Calculated properties

According to HSE03, a freestanding sheet of Hf2ZrSeS5 has a calculated band gap of 1.59 eV. According to revPBE, CuAu-ordered Ga2AsP (P-4m2) has a calculated band gap of 1.21 eV. Experiment gives GaP0.5As0.5 (alloy, F-43m) a band gap of 2.05 eV. According to PBE, the (100) titanium monosilicide surface (Cmmm, orthorhombic) (12.7 Å thick) has a calculated band gap of 0.00 eV. Experimentally, bulk TiSi (Pnma) has a band gap of 0 eV (metallic, no gap). According to r2SCAN, the (010) aluminum selenide surface (Cc, monoclinic) (6.7 Å thick) has a calculated band gap of 2.56 eV. Experiment gives bulk Al2Se3 (α, monoclinic, Cc) a band gap of 3.1 eV. At the HSE06@PBE level, the (11-20) ordered PbS0.5Se0.5 surface (R-3m, rhombohedral) (8.5 Å thick) shows a calculated band gap of 1.73 eV. Experiment gives bulk PbS0.5Se0.5 (alloy, Fm-3m) a band gap of 0.33 eV (300 K). At the r2SCAN level, the (001) Hf2TiC3 surface (Immm, orthorhombic) (14.3 Å thick) shows a calculated band gap of 0.00 eV. According to LDA, the (111) tellurium surface (Pm-3m, cubic) (14.5 Å thick) has a calculated band gap of 0.00 eV. In experiments on bulk Te (P3121), the band gap is 0.33 eV (298 K). At the PBE level, the (110) surface of Li2AgAl (F-43m) (4.4 Å film) shows a calculated band gap of 0.00 eV. According to HSE06@PBE, the (110) zinc-blende aluminum nitride surface (7.7 Å thick) has a calculated band gap of 3.61 eV. Measurements on bulk AlN (zincblende, F-43m) find a band gap of 5.34 eV. According to PBEsol+D3(BJ), the (100) Au3CuSn4 surface (C2/m, monoclinic) (5.4 Å thick) has a calculated band gap of 0.00 eV. At the optB88-vdW level, a freestanding sheet of orthorhombic germanium selenide (1 layer thick) shows a calculated band gap of 1.37 eV. When GeSe (Pnma) is measured, the band gap is 1.26 eV (nanostructure, 4 layers, diffuse reflectance). According to PBE, the (001) tetragonal stannous fluoride surface (10.3 Å thick) has a calculated band gap of 2.91 eV. At the vdW-DF2 level, the (010) lead sesquioxide surface (Cmcm, orthorhombic) (16.6 Å thick) shows a calculated band gap of 1.09 eV. At the r2SCAN level, SnSiO4 (I-4) shows a calculated band gap of 3.97 eV. At the GW (G0W0@PBE) level, ordered In0.5Al1.5O3 (R3, rhombohedral) shows a calculated band gap of 5.58 eV. According to PBEsol+D3(BJ), ordered In0.5Al0.5P (Cm, monoclinic) has a calculated band gap of 1.25 eV. Experiment gives In0.5Al0.5P (alloy, F-43m) a smallest direct gap of 2.61 eV (film, 6e+17 carriers per cm³, p-type cladding layer in laser structure, photoreflectance).